Calculated properties

- monoclinic Bi3SbS2TeSe3 in Cm, ultrathin sheet, 1-layer-thick film: LDA (remark: doubtful) electron affinity 5.44 eV
- (100) monoclinic ordered Mg0.8Zn0.2O surface in C2/m, film thickness 4.3 Å: r2SCAN+rVV10 ionization energy 4.53 eV
- (110) zinc-blende BP surface in F-43m, film thickness 9.6 Å: HSE06 theoretical band gap 1.23 eV; vs lab value: bulk BP (zinc blende, F-43m): band gap = 2.0 eV
- monoclinic SrCH2O3Cl in C2/m: MACE-MPA-0 (machine-learned potential) bulk modulus 31 GPa
- rhombohedral MgGeN2 in R-3m, neutral point defect H_i, vs. pure elements, 28 atoms/cell: revPBE (remark: doubtful: it includes the strain energy of another functional's geometry) formation energy 2.78 eV
- trigonal MgSiN2 in P3m1: SevenNet-0+D3(BJ) (machine-learned potential) formation energy -1.03 eV/atom
- tetragonal Ni2Al5 in I4/mmm, point defect Zn_Al (4-fold site), dopant: Zn, 20%: LDA density of states within about 0.4 eV of the Fermi level 0.376 states/eV per atom
- HfTi3 in Imm2: revPBE theoretical band gap 0.00 eV
- (100) orthorhombic BiF3 surface, film thickness 9.8 Å: PBE theoretical band gap 4.42 eV
- 2H-WSSe in P63mc, sheet, 3 layers: PBE0@PBE (remark: doubtful) electron affinity 2.73 eV
- trigonal ordered Sn0.25Ge0.375Si0.375 in P3m1: PBEsol (remark: doubtful) shear modulus (Hill average) 34.97 GPa, Young's modulus (Hill average) 89.03 GPa, elastic constant C11 110.6 GPa, elastic constant C12 49.34 GPa, elastic constant C13 31.07 GPa, elastic constant C33 144.6 GPa
- SiO2, (110)-oriented film, about 11 Å thick, with sulfur in place of the outermost oxygen: r²SCAN ionization energy 7.38 eV
- InAl2As2P in P3m1: PBEsol volume 23.7 Å³/atom
- orthorhombic Tl2Ga2Te3Se in Fmm2: PBEsol shear modulus (Hill average) 15.72 GPa, Young's modulus (Hill average) 39.96 GPa, highest zone-centre vibration of the computed cell 239.4 cm⁻¹, energy of mixing from TlGaTe2 and TlGaSe2 in the I4/mcm structure 8.016 meV/atom, Poisson's ratio (Hill average) 0.271, longitudinal speed of sound in a polycrystal 2.611 km/s
- monoclinic ordered Mg0.5Cd0.5Cl2 in C2/m, ultrathin sheet, 1-layer-thick film: PBE+D3 ionization energy 7.90 eV
- β-SnF2 in P2_12_12_1: PET-MAD-S 1.6 (machine-learned potential) (remark: doubtful: it relaxed to a cell whose proportions differ from the given one's by over 8%) formation energy -2.41 eV/atom; vs lab value: SnF2 (C2/c): formation enthalpy = -648.5 kJ/mol (298.15 K)
- tetragonal Nb5VSn2 in P-4m2: PET-MAD-S 1.6 (machine-learned potential) volume 18.1 Å³/atom
- (110) tetragonal NaBi surface in P4/mmm, film thickness 9.6 Å: PBEsol (remark: doubtful) density of states within about 0.2 eV of the Fermi level 0.353 states/eV per atom
- TiO2, (110)-oriented film, about 10 Å thick, with selenium in place of the outermost oxygen: PBE spin polarisation near the Fermi level 31.65 %, largest spin moment on one atom 0.343 μB
- monoclinic HfSn3O8 in C2/m: rSCAN (remark: doubtful: it includes the strain energy of another functional's geometry) formation energy -2.44 eV/atom
- gamma-TiCu in P4/nmm: PBE volume 14.4 Å³/atom; vs lab value: volume = 14.22 Å³/atom (diffraction)
- CaMg2Sb2 in P-3m1, (0001) surface, 15.2 Å film: RPBE ionization energy 3.88 eV
- tetragonal TiWTaC3 in I4mm, substitutional vanadium impurity at the tantalum site, 1 out of 5: PBE substitution energy 0.46 eV
- Mg4CaZnCl12, ultrathin sheet: PBE+D3(BJ) ionization energy 8.05 eV